Li2 O7 P2 V1 [P-1, No. 2]; r2SCAN+U; shortest P–O bond length 1.52 Å; shortest Li–O bond length 1.89 Å; shortest V–O bond length 2.11 Å
Cu2 K1 Na3 P2 [Pm, No. 6]; r2SCAN; formation enthalpy -0.43 eV atom⁻¹
C10H28ClN5O11S [C2, No. 5]; r2SCAN+rVV10; mean atoms-in-molecules (AIM) charge on C 0.47 e; mean atoms-in-molecules (AIM) charge on H 0.29 e; mean atoms-in-molecules (AIM) charge on O -1.13 e; mean atoms-in-molecules (AIM) charge on N -0.74 e; mean atoms-in-molecules (AIM) charge on S 4.06 e; mean atoms-in-molecules (AIM) charge on Cl -0.77 e
epsilon-Fe2O3; r2SCAN+U; shear modulus μ 65.6 GPa; tensile modulus 176 GPa; Poisson's ratio 0.34; mass density 4.97 g/cc; hydrostatic bulk modulus 185 GPa; universal anisotropy index A^U 0.16 [experiment: Fe2O3 (epsilon, orthorhombic, Pna21): bulk modulus = 173 GPa (nanostructure, synchrotron powder XRD in diamond anvil cell); Fe2O3 (hematite, R-3c): shear modulus = 91 GPa (298 K, isotropic average), Young's modulus = 200 GPa (approximate), Poisson's ratio = 0.318 (sample density 5.007 g/cm3, from sound velocities); Fe2O3 (α, R-3c): density = 5.24 g/cm³ (mineral)]
Ca1 Sr3 Zn1 [C2/m, No. 12]; r2SCAN; density of states at the Fermi level 0.80 per eV per atom
Br5 Ca3 Cl1 [Cmmm, No. 65]; HSE06; theoretical energy gap 5.82 eV
Te4 Y1 Zr1 [P2/m, No. 10]; r2SCAN+rVV10; mean atoms-in-molecules (AIM) charge on Y 1.78 e; mean atoms-in-molecules (AIM) charge on Zr 1.77 e; mean atoms-in-molecules (AIM) charge on Te -0.89 e
C14H10HgN6S2 [C2/c, No. 15]; r2SCAN+rVV10; shortest C–H bond length 1.08 Å; shortest C–N bond length 1.17 Å; nearest-neighbour spacing d(C–C) 1.38 Å; shortest C–S bond length 1.66 Å; shortest Hg–S bond length 2.45 Å
Pt4 Sc1 [Imma, No. 74]; r2SCAN; average Bader volume of Sc 9.3 Å^3; average Bader volume of Pt 17.7 Å^3
Ce4Mo4Al7C3 [P-1]; r2SCAN; shortest Mo–C bond length 2.07 Å; shortest Ce–C bond length 2.54 Å; nearest-neighbour spacing d(Al–Al) 2.74 Å; shortest Ce–Al bond length 3.20 Å
Ga3 Rh1 Sc3 Sn2 [P-62m, No. 189]; r2SCAN; 450 nm reflectance 52 %; 550 nm reflectance 48 %; 633 nm reflectance 53 %; 650 nm reflectance 53 %
LaFeO4 [I41/amd]; r2SCAN+U; shortest Fe–O bond length 1.71 Å; shortest La–O bond length 2.48 Å
Br4 Cs2 F2 Np1 [C2/m, No. 12]; r2SCAN+rVV10 shifted to the HSE06 gap; principal index of refraction at λ = 589 nm with vibration direction 50° from c 1.68; refractive index at 589 nm in a direction 38° from the a axis 1.79; refractive index along the b axis at 589 nm 1.80
Ag4 Au2 Bi3 [C2/m, No. 12]; r2SCAN; Ag 4d electron count per atom (filled states) 9.8; normalized first moment of the occupied Ag 4d projected density of states about EF -4.81 eV; Au 5d electron count per atom (filled states) 9.7; normalized first moment of the occupied Au 5d projected density of states about EF -4.59 eV; Bi 6s electron count per atom (filled states) 1.9; normalized first moment of the occupied Bi 6s projected density of states about EF -11.04 eV
Mg1 Y2 [P4/mmm, No. 123]; r2SCAN; unscreened plasma frequency 2.61 eV; Fermi-surface rms average of vF 2.70 ×10⁵ m/s; electrical resistivity times electron MFP 20.9 ×10⁻¹⁶ Ω m²; minimum unscreened plasma frequency 1.12 eV; highest plasma frequency ωp in any direction 3.10 eV; product of resistivity and electron mean free path along the most favourable axis 15.2 ×10⁻¹⁶ Ω m²
La1 Ni1 Sb3 [Pbcm, No. 57]; r2SCAN; PDOS(EF) of lanthanum 5d orbitals per eV per atom of La 0.17; PDOS(EF) of lanthanum 4f orbitals per eV per atom of La 0.064; PDOS(EF) of nickel 3d orbitals per eV per atom of Ni 0.31; PDOS(EF) of antimony 5s orbitals per eV per atom of Sb 0.032; PDOS(EF) of antimony 5p orbitals per eV per atom of Sb 0.22